Computed values

PBE run on Ga2Al2AsP3 (Fmm2), +2% uniaxial strain along [010] finished: V/N = 21.7 Å³/atom
PBEsol run on Sc₃In₂AlN₆ (Cm) finished: V/N = 11.2 Å³/atom
PBE run on GaTa (Cmmm), +3% uniaxial strain along [010] finished: near-Fermi-level density of states (DOS, window half-width ≈ 0.2 eV) = 0.457 states/eV per atom, mean Fermi velocity ⟨v_F⟩ = 5.196 10⁵ m/s, total energy per atom referenced to zero strain = 7.068 meV/atom, σ_uniaxial (tensile > 0) = 4.721 GPa
GFN1-xTB (tight binding) run on W₂S₃Se, 2D form finished: calculated energy gap = 2.14 eV
r2SCAN run on Cu2AlGaO4 (Imm2), -0.5% biaxial strain in the (001) plane finished: electron band mass = 0.58 m_0
GW (G0W0 from PBE) run on Ge₂SSe (Pmc2₁), (001) biaxial strain, ε = +3% finished: calculated direct band gap = 1.588 eV; vs experiment: unstrained Ge2SSe (alloy, Pnma): smallest direct gap = 1.38 eV (polarised absorption and photoreflectance)
PBE run on magnesium chloride (MgCl₂) (P4₂/mnm) finished: V/N = 22.4 Å³/atom; vs experiment: MgCl2 (P-3m1): volume = 22.68 Å³/atom (diffraction)
r2SCAN+SOC run on nickel selenide (NiSe) (P4₂/mmc), ε_[001] = +3%, uniaxial (remark: doubtful: the average over energy may be far from the value at the Fermi level itself, and can even change the other way) finished: near-Fermi-level density of states (DOS, window half-width ≈ 0.2 eV) = 0.532 states/eV per atom
rSCAN run on Ru₃O₄ (Fd3̄m) finished: net magnetization = 0.00 μB per atom
PBEsol run on CoPdNi₂Ge₄ (Pm), (001) biaxial strain, ε = -3.6% finished: V/N = 13.3 Å³/atom
HSE06@PBE run on H₄SnN₂F₂ (C2/m), +0.75% shear, axes [001] and [010] finished: calculated energy gap = 4.58 eV
r2SCAN run on Na₂ZnBr₄ (Pnma) finished: longest Na bond length in the first coordination shell = 3.008 Å
r2SCAN run on CaNi₂P₂O₈ (P3̄) finished: net magnetization = 0.00 μB per atom
PBE run on LiPd₂FeO₄ (C2/m) finished: lattice parameter a = 12.04 Å, b-axis length = 2.819 Å, c-axis lattice parameter = 5.056 Å, volumetric mass density = 6.618 g cm⁻³, ⟨d_NN⟩ = 1.906 Å, β (conventional cell) = 96.74 deg
SevenNet-0 (machine-learned potential) run on Na₂MnZnSb₂ (P4̄m2) finished: E_f = -0.23 eV/atom
GFN1-xTB (tight binding) run on BN (Fmm2), -0.75% biaxial strain in the (010) plane finished: lowest zone-center optical phonon frequency (negative if imaginary) = 625.8 cm⁻¹